DFT results

Task: estimate the revPBE+U result for a (100)-oriented film of NbTiO₄ (~10 Å thick ({110} of the parent tetragonal lattice), outermost O replaced by S).
Answer: DOS near EF (about ±0.2 eV) 0.277 states/eV per atom, electron spin polarization in an energy window around EF 38.76 % and largest single-site spin moment (m_max) 0.920 Bohr magnetons

Q: What does SevenNet-0 (machine-learned potential) give for a (001)-oriented surface of lithium niobate (LiNbO₃) (C2/c, #15) (film 14.7 angstroms in thickness)?
A: The E_surf is 1.7 J/m^2.

Q: What does PBE0@PBE give for Ga₂AlIn₃S₃Se₃ (Cm, #8)?
A: The calculated Eg is 2.3 eV.

Task: estimate the DFT-PBE result for the (110) surface of CoCuAl2 (P4/mmm) (8.2 Å film).
Answer: calculated Eg 0.0 eV

Q: What does DFT-PBE give for In2PN (P-4m2)?
A: The density ρ is 5.472 g/cc, the mean nearest-neighbor separation is 2.326 Å, the mean P–neighbor distance (4 nearest neighbors) is 2.518 Å and the mean N–neighbor distance (4 nearest neighbors) is 2.262 Å.

Task: estimate the DFT-PBEsol result for a neutral V-on-Ti antisite in TiVO4 (P-421m) (24-atom cell).
Answer: average outward displacement of the defect's nearest neighbors -0.032 Å and maximum change in position of a host atom 0.090 Å

Q: What does DFT (LDA) give for a (112̄0)-oriented surface of PtNi (R3̄m, #166) (film 6.7 angstroms in thickness)?
A: The net magnetization is 0.5 μB per atom.

Task: estimate the PET-MAD-S 1.6 (machine-learned potential) result for PbSn₃Cs₄I₁₂ (I4/m, #87).
Answer: G_Hill 7.44 GPa, VRH Young's modulus 19.26 GPa, highest Γ-point phonon frequency of the simulation cell 117.3 cm⁻¹ and ΔE_mix vs. P4/mbm CsSnI₃ and P4/mbm CsPbI₃ 1.364 meV per atom

Q: What does DFT-PBEsol give for a (110)-oriented surface of TaZrSi₄ (F222, #22) (film 8.5 angstroms in thickness)?
A: The DOS near EF (about ±0.2 eV) is 0.504 states/eV per atom.

Task: estimate the DFT-PBEsol result for a (110)-oriented surface of AuHf₂ (I4/mmm, #139) (film 9.1 angstroms in thickness).
Answer: mean nearest-neighbor separation 2.854 Å, geometric slab thickness excluding atomic radii 6.670 Å and min. internuclear distance 2.823 Å

Q: What does DFT-r2SCAN give for a (010)-oriented surface of cubic palladium diselenide (film 9.4 angstroms in thickness)?
A: The DOS near EF (about ±0.2 eV) is 0.394 states/eV per atom.

Task: estimate the DFT-r2SCAN result for a (110)-oriented surface of B3 aluminum antimonide (film 11.0 angstroms in thickness).
Answer: IP 5.1 eV
In the lab, the (110) surface of AlSb (F-43m) shows an ionisation energy of 5.22 eV ((110) face).

Task: estimate the DFT-PBEsol result for a Ge-on-vanadium substitution in BVS₄ (I4̄, #82) (sublattice concentration 1/5).
Answer: total spin magnetic moment of the cell 0.999 Bohr magnetons and largest single-site spin moment (m_max) 0.054 Bohr magnetons

Task: estimate the rev-vdW-DF2 result for a (110)-oriented surface of ordered Sc₀.₅Al₀.₅N (P4/mmm, #123) (film 4.3 angstroms in thickness) (remark: doubtful: it includes the strain energy of another functional's geometry).
Answer: E_surf 1.4 J/m^2

Task: estimate the DFT-PBEsol result for a neutral vacancy on the Br sublattice in a sheet of hafnium nitride bromide (HfNBr) (24-atom simulation cell) (remark: doubtful: the moment doesn't fit the electron count, so bands are partly filled on this k-mesh).
Answer: total spin magnetic moment of the cell 0.784 Bohr magnetons and largest single-site spin moment (m_max) 0.123 Bohr magnetons

Q: What does SCAN give for a (010)-oriented surface of AlGa₂In₂As₅ (Cm, #8) (film 6.1 angstroms in thickness)?
A: The electron affinity χ is 4.8 eV.